compound & symmetry & case & method & remark & result & measured \\
\hline
FeMg3S8 & R-3 & - & MACE-MPA-0 (machine-learned potential) & - & volume 17.7 Å³ per atom & - \\
spinel CdAl$_{2}$O$_{4}$ & Fd$\bar{3}$m & +0.8% uniaxial strain along [001] & PBEsol & - & mean electron effective mass 0.30 electron masses & - \\
TiGeCSi & P3m1 & - & PBEsol & - & formation energy -0.01 eV per atom & - \\
cubic PbTiO3 & Pm-3m & started as Pmmm & PBE & - & volume 12.4 Å³ per atom & PbTiO3 (P4mm): volume 12.67 Å³/atom (158 K, diffraction) \\
Ge2BiSb3Te8 & Pm & -1% biaxial strain in the (001) plane & rev-vdW-DF2 & - & energy relative to the unstrained cell 1.417 meV/atom; mean in-plane stress, positive in tension -0.715 GPa & - \\
InTe & P$\bar{6}$m2 & +0.75% biaxial strain in the (0001) plane & PBE+D4 & doubtful: the gap is so narrow that the bands may be crossed or inverted & computed smallest direct gap 0.050 eV & unstrained InTe (tetragonal TlSe-type, I4/mcm): band gap 0.4 eV (77 K, scanning tunnelling spectroscopy) \\
ZrN & P6$_{3}$/mmc & +0.5% uniaxial strain along [0001] & r2SCAN & - & lowest optical phonon at the zone centre (negative if imaginary) 172.8 cm⁻¹ & - \\
hexagonal Na$_{3}$Sb & - & - & r2SCAN & - & volume 29.1 Å³ per atom & volume 29.48 Å³/atom (diffraction) \\
fluorite TiO$_{2}$ & Fm$\bar{3}$m & - & LAK & - & formation energy -3.14 eV per atom & TiO2 (phase not stated): formation enthalpy -944.7 kJ/mol, or -3.264 eV/atom (298 K) \\
ordered CdS$_{0.8}$Te$_{0.2}$ & I4/m & - & SevenNet-l3i5 (machine-learned potential) & - & shear modulus (Hill average) 26.28 GPa; Young's modulus (Hill average) 69.01 GPa; elastic constant C11 97.40 GPa; elastic constant C12 44.36 GPa; elastic constant C13 42.93 GPa; elastic constant C33 98.78 GPa & - \\
NbRh & P4/mmm & - & PBE & - & density of states within about 0.2 eV of the Fermi level 0.850 states/eV per atom; mean Fermi velocity 5.898 10⁵ m/s & - \\
RhCo & P4/mmm & - & PBEsol & - & density 11.23 g/cm³; mean distance to the nearest neighbour 2.553 Å & - \\